First-principles data

Mg3AgAu [C2/m] | r²SCAN | unscreened plasma energy of free electrons 7.18 eV | least unscreened plasma energy over polarisations 6.98 eV | lowest plasmon 8.99 eV | plasmonic quality −ε1/ε2 at 633 nm 1.5 | sunlight absorbed by an opaque piece 18 % | daylight through a 10 nm film 24 %
MgCdSe2 [Pmn2_1] | r2SCAN+rVV10 | nearest neighbours (Mg–Se) 2.56 Å | nearest neighbours (Cd–Se) 2.59 Å
Ta2Ir2SnSi [Pm] | r²SCAN | theoretical least direct gap with spin-orbit coupling 1.18 eV
Ba2Sn2Bi2As [C2/m] | r2SCAN+rVV10 (remark: elastically unstable) | elastic constant (C44) 8.5 GPa | elastic constant (C55) 7.9 GPa | elastic constant (C66) 2.5 GPa | elastic constant (C15) 8.5 GPa | elastic constant (C25) -0.4 GPa | elastic constant (C35) 7.2 GPa
LaNiZnSn2 [P4/nmm] | r²SCAN | interband ε2 (0.5 eV) 58 | interband ε2 (0.75 eV) 29 | interband ε2 (1 eV) 20 | interband ε2 (1.25 eV) 22 | interband ε2 (1.5 eV) 22 | interband ε2 (2 eV) 19
Co2IrNb4Se12 [C2/m] | r2SCAN+rVV10 | resistivity times mean free path along worst axis 869 ×10⁻¹⁶ Ω m²
C6H16N2O10Te2V2 [P-1] | r2SCAN+rVV10 | volume 9.8 Å³ per atom [observed: volume = 10.21 Å³/atom (100 K, diffraction)]
BaCa2MgTe4 [Cmcm] | r2SCAN+rVV10 | bulk over shear modulus 2.40 | longitudinal sound speed 3.49 km/s | transverse sound speed 1.81 km/s | mean sound speed 2.02 km/s | Debye temperature 185 K | minimum lattice thermal conductivity 0.37 W/(m K)